Simulation summary

## rutile TiO2 (P42/mnm), (100) surface, 9.2 Å film
PBE results
IP: 7.7 eV
experimental value: TiO2 (P42/mnm): ionisation energy = 8 eV ((110) face)

## NbVO4 (Imm2)
SevenNet-l3i5 (machine-learned potential) results
V/N: 19 Å^3/atom

## CdMn2Si (P4/mmm), (110)-oriented surface, 3.9 Å slab
PBEsol results
DOS near E_F (about ±0.2 eV): 0.840 states/eV per atom
spin polarization ratio near the Fermi energy: -31.74 %
largest atomic spin magnetic moment: 2.942 Bohr magnetons

## Sb2GaP2As (Cm)
PET-OMat-S+D3(BJ) (machine-learned potential) results
V/N: 27 Å^3/atom

## In2GaP3 (P3m1), (11-20) surface, 8.1 Å film
LDA results
computed smallest direct gap: 1.365 eV

## Ni3Pt2Fe5 (P4/mmm), ruthenium replacing iron (next to 4 Fe and 8 Pt), 20% Ru doping
WC results
DOS near E_F (about ±0.4 eV): 0.944 states/eV per atom
spin polarization ratio near the Fermi energy: -38.60 %
total spin magnetic moment of the cell: 13.15 Bohr magnetons
largest atomic spin magnetic moment: 2.736 Bohr magnetons

## Al2YN3 (Cmc2_1), (110)-oriented surface, 15.0 Å slab
HSE06@PBE results
computed energy gap: 3.2 eV

## AlGaInN3 (P2_1)
PET-OMAD-S+D3(BJ) (machine-learned potential) results
arithmetic mean of the Voigt and Reuss shear moduli: 86.24 GPa
isotropic Young's modulus in the Voigt–Reuss–Hill (VRH) scheme: 222.2 GPa
Hill-averaged Poisson ratio: 0.288
Vickers hardness (empirical model): 13.02 GPa
polycrystalline longitudinal sound velocity: 7.052 km s⁻¹
isotropic aggregate V_S: 3.845 km s⁻¹

## CsCl (Pm-3m), (110)-oriented surface, 14.0 Å slab
LDA results
IP: 5.7 eV
experimental value: CsCl (Pm-3m): ionisation energy = 7.71 eV (photoelectric threshold)

## Zr2HfN3 (P-3m1), neutral interstitial carbon, 36-atom supercell
PBE results
DOS near E_F (about ±0.4 eV): 0.313 states/eV per atom

## Al3Ag (P4/mmm), neutral interstitial carbon, Ag-rich chemical potentials, 32 atoms per supercell, biaxial ε_∥ = -1% in (001)
PET-OMat-S (machine-learned potential) results
formation energy E_f: 1.3 eV

## Rb5KF6 (C2/m)
PBEsol results
average bond length from K to its 6 closest atoms: 2.714 Å
average bond length from Rb to its 6 closest atoms: 2.795 Å